Computed values

We ran revPBE+D3(BJ) on GaB3P4 (P-43m, No. 215) and found that its hole mass (harmonic mean over directions) is 0.239 m_e. When Ca2BiTaO6 (I4/m, No. 87) is calculated with r2SCAN, the hole mass (harmonic mean over directions) is 0.490 m_e. When zirconium orthogermanate (ZrGeO4) (Cmmm, No. 65) is calculated with WC, the hole mass (harmonic mean over directions) is 1.772 m_e. When YSc2AlN4 (P2/m, No. 10) is calculated with PBE (remark: doubtful: the gap is so narrow that the bands may be inverted), the hole mass (harmonic mean over directions) is 0.307 m_e. We ran GLLB-SC on HfZrO4 (Pc) (-0.8% biaxial strain in the (001) plane) and found that its hole mass (harmonic mean over directions) is 2.490 m_e. When LaLuAl2O6 (Imm2, No. 44) is calculated with WC (remark: doubtful), the hole mass (harmonic mean over directions) is 0.992 m_e. We ran PBE on Mg3HgS3Se (Pm, No. 6) and found that its hole mass (harmonic mean over directions) is 0.438 m_e. We ran LDA (VWN) on hafnium germanate (HfGeO4) (Cmmm, No. 65) and found that its hole mass (harmonic mean over directions) is 1.725 m_e. We ran r2SCAN on cubic perovskite caesium cadmium fluoride (-2% biaxial strain in the (001) plane) (remark: doubtful) and found that its hole mass (harmonic mean over directions) is 1.006 m_e. We ran TPSS on MgSn5O6 (Pm, No. 6) (at 5 GPa) and found that its hole mass (harmonic mean over directions) is 0.759 m_e. We ran PBEsol on Y2InGaO6 (P-3m1, No. 164) (remark: doubtful) and found that its hole mass (harmonic mean over directions) is 4.286 m_e. We ran LDA on Pb2TiSnO6 (Pmm2, No. 25) (+1.5% biaxial strain in the (001) plane) and found that its hole mass (harmonic mean over directions) is 0.569 m_e, its energy relative to the unstrained cell is 3.921 meV/atom and its mean in-plane stress, positive in tension is 3.353 GPa. When TiSiC2 (P6_3mc, No. 186) is calculated with RPBE, the hole mass (harmonic mean over directions) is 0.690 m_e. When antifluorite dimagnesium germanide (Fm-3m, No. 225) (at 1 GPa) is calculated with PBE, the hole mass (harmonic mean over directions) is 0.111 m_e. Experimentally, Mg2Ge (Fm-3m) at ambient pressure has a hole mass of 0.31 m_e (quoted in a review). When CdZn4S4Se (R3m) is calculated with PBE, the hole mass (harmonic mean over directions) is 0.411 m_e. When W4Se5Te3 (Cm, No. 8) is calculated with r2SCAN+rVV10 (remark: doubtful), the hole mass (harmonic mean over directions) is 0.996 m_e.